Calculated properties

Q: What does PET-OMat-S (machine-learned potential) give for AlGaSSe2 (Pmm2) (2 + 2 superlattice)?
A: The V/N is 28.5 Å³/atom.

Task: estimate the HSE06+D3(BJ) result for a two-dimensional crystal of Co2AsTe2 (two layers, parallel, Te over Te) (remark: doubtful).
Answer: work function φ 5.02 eV

Q: What does DFT-r2SCAN give for In2GaAlSb4 (Cm)?
A: The formation energy is -0.22 eV atom⁻¹.

Q: What does r2SCAN-L give for Ti2Ni3CuGa2 (P3m1) (remark: doubtful: it includes the strain energy of another functional's geometry)?
A: The formation energy is -0.43 eV atom⁻¹.

Task: estimate the PET-OMat-S (machine-learned potential) result for NbCd3 (Pm-3m).
Answer: V/N 20.1 Å³/atom
Experimentally, it has a volume of 18.72 Å³/atom (diffraction).

Q: What does DFT-r2SCAN give for Co4ZrTiSi4 (Pmmn) (2 + 2 superlattice)?
A: The V/N is 12.9 Å³/atom.

Task: estimate the DFT-r2SCAN result for VMnCr (Cmme) (2 + 2 superlattice).
Answer: mass density 7.566 g/cm3, ⟨d_NN⟩ 2.439 Å, lattice parameter along the a axis 4.025 Å, b-axis length 8.557 Å, c-axis lattice parameter 8.048 Å and mean bond length at the Cr site for 8-fold coordination 2.464 Å

Q: What does optB88-vdW give for AlB2-type YB2 (P6/mmm)?
A: The V/N is 12.1 Å³/atom.
Experiment gives it a volume of 12.12 Å³/atom (diffraction).